compound, space group, case, method, remark, result, experiment
SiO2, "C2/m, no. 12", -, r²SCAN+D4, -, computed widest DOS gap near the Fermi level E_F 6.326 eV; computed energy gap between occupied and unoccupied states 6.326 eV, SiO2 (phase not stated): band gap = 9.0 eV (indirect)
Mg2Cd2SeTe3, C2, "neutral Mg vacancy (next to 1 Se and 3 Te), 32-atom cell", DSH, "doubtful: a hybrid seldom loses a moment, so this one has probably kept a false state from its start", computed widest DOS gap near the Fermi level E_F 1.910 eV; computed energy gap between occupied and unoccupied states 0.000 eV; net spin magnetisation per cell 0.000 Bohr magnetons; largest local spin magnetic moment μ_spin 0.078 Bohr magnetons, -
HgC4N2H4Br2, "C2/m, no. 12", "neutral vacancy on the H sublattice, supercell of 26 atoms", HSE06+D3, -, computed widest DOS gap near the Fermi level E_F 2.827 eV; computed energy gap between occupied and unoccupied states 2.827 eV; net spin magnetisation per cell 1 Bohr magnetons; largest local spin magnetic moment μ_spin 0.445 Bohr magnetons, -
BaAg2GeSSe3, "P1, no. 1", "neutral antisite Se on the S sublattice, supercell of 32 atoms", HSE06, -, computed widest DOS gap near the Fermi level E_F 1.139 eV; computed energy gap between occupied and unoccupied states 1.139 eV, -
RbGeF2Cl, "P21/m, no. 11", -, HSE12, -, computed widest DOS gap near the Fermi level E_F 5.028 eV; computed energy gap between occupied and unoccupied states 5.028 eV, -
CdHg6ZnSe8, "P-42m, no. 111", -, HSE06, -, computed widest DOS gap near the Fermi level E_F 0.287 eV; computed energy gap between occupied and unoccupied states 0.287 eV, -
MgZnO2, "P63mc, no. 186", "neutral vacancy on the Zn sublattice, supercell of 32 atoms", LDA, -, computed widest DOS gap near the Fermi level E_F 1.768 eV; computed energy gap between occupied and unoccupied states 0.000 eV, "Mg0.5Zn0.5O (alloy): band gap = 4.5 eV (film, metastable solid solution)"
NaBi3O4Br2, "Amm2, no. 38", "S incorporated on the O sublattice, 1 in every 12 substituted", HSE06, -, computed widest DOS gap near the Fermi level E_F 2.948 eV; computed energy gap between occupied and unoccupied states 2.948 eV, -
Cd2SPo, "I-42d, no. 122", -, HSE06, -, computed widest DOS gap near the Fermi level E_F 0.736 eV; computed energy gap between occupied and unoccupied states 0.736 eV, -
CdCN2, "R-3m, no. 166", -, r²SCANh, -, computed widest DOS gap near the Fermi level E_F 3.514 eV; computed energy gap between occupied and unoccupied states 3.514 eV, -
Mg3Nb6O11, "P-3m1, no. 164", "Sr incorporated on the Mg sublattice (4-fold site), 1 in every 6 substituted", HSE06, -, computed widest DOS gap near the Fermi level E_F 1.184 eV; computed energy gap between occupied and unoccupied states 1.184 eV, -
Ba3GeO5, "P-43m, no. 215", -, HSE06, -, computed widest DOS gap near the Fermi level E_F 3.877 eV; computed energy gap between occupied and unoccupied states 3.877 eV, -
Cs3KAg2Sb2, "Pm, no. 6", "Hg incorporated on the Ag sublattice, 1 in every 8 substituted", HSE06, doubtful, computed widest DOS gap near the Fermi level E_F 0.785 eV; net spin magnetisation per cell 1 Bohr magnetons, -
MgSc6HfO12, "C2, no. 5", -, r2SCAN, -, computed widest DOS gap near the Fermi level E_F 4.416 eV; computed energy gap between occupied and unoccupied states 4.416 eV, -
MgCd4Zn3S8, Cm, "neutral S vacancy (site 8 of 8), 32-atom cell", HSE06, -, computed widest DOS gap near the Fermi level E_F 2.140 eV; computed energy gap between occupied and unoccupied states 2.140 eV, -
Al4CO4, "Cmc21, no. 36", "In incorporated on the Al sublattice (site 2 of 3), 1 in every 24 substituted", evGW0@r²SCAN, -, computed widest DOS gap near the Fermi level E_F 5.892 eV; computed energy gap between occupied and unoccupied states 5.892 eV, -
RbAu2PSe4, "I222, no. 23", "Ge incorporated on the P sublattice, 1 in every 4 substituted", HSE06, -, computed widest DOS gap near the Fermi level E_F 1.819 eV; computed energy gap between occupied and unoccupied states 0.000 eV, -
Zn4Se3Te, "Pmm2, no. 25", -, r²SCANh, -, computed widest DOS gap near the Fermi level E_F 2.204 eV; computed energy gap between occupied and unoccupied states 2.204 eV, -
SrCaZn2As3, "P-1, no. 2", -, HSE06, -, computed widest DOS gap near the Fermi level E_F 0.845 eV; computed energy gap between occupied and unoccupied states 0.845 eV, -
Na2PtS2, "Cmc21, no. 36", "Cl incorporated on the S sublattice (7-fold site), 1 in every 12 substituted", HSE06, "doubtful: a hybrid seldom loses a moment, so this one has probably kept a false state from its start", computed widest DOS gap near the Fermi level E_F 1.709 eV; computed energy gap between occupied and unoccupied states 0.000 eV; net spin magnetisation per cell 0.000 Bohr magnetons; largest local spin magnetic moment μ_spin 0.000 Bohr magnetons, -
SrP2, "P21/c, no. 14", "Pb incorporated on the P sublattice (site 1 of 3), 1 in every 24 substituted", HSE06, -, computed widest DOS gap near the Fermi level E_F 0.821 eV; computed energy gap between occupied and unoccupied states 0.000 eV, undoped SrP2 (P21/c): band gap = 1.3 eV (UV-vis spectroscopy)
chalcopyrite AgGaTe2, -, -, HSE06, -, computed widest DOS gap near the Fermi level E_F 1.175 eV; computed energy gap between occupied and unoccupied states 1.175 eV, "band gap = 1.31 eV (chalcopyrite, 300 K, direct)"
SrBPO5, "P3121, no. 152", "neutral vacancy on the O sublattice (next to 2 B), supercell of 24 atoms", MS2, -, computed widest DOS gap near the Fermi level E_F 5.158 eV; computed energy gap between occupied and unoccupied states 5.158 eV, -
NaLiPo, P4/nmm, -, WC, -, computed widest DOS gap near the Fermi level E_F 1.205 eV; computed energy gap between occupied and unoccupied states 1.205 eV, -